crystal; space group; case; method; remark; result; observed
1T-Nb₂CS₂; #164; -; r2SCAN meta-GGA; without dispersion, so weakly bound layers or chains may lie too far apart; "lattice constant a 3.290 Å; c-axis lattice parameter 8.874 Å"; a = 3.269, c = 8.547 Å (diffraction)
a-SiO₂ on a-InGaZnO₄ (model 2); -; "O vacancy with added 2 F (charge 0; 1.5 Å into the amorphous InGaZnO4 from the interface; nearest its centre are F at 1.0 Å, Zn at 1.5 Å and F at 1.7 Å) in a stack"; PBEsol on HSE06 geometries; "atoms' shifts narrowly missed their lab check; one small model of the interface; includes a wider rearrangement of the stack"; defect-induced initial-state O 1s CLS of a single atom at 4.6 Å from the centre of the defect -0.09 eV; -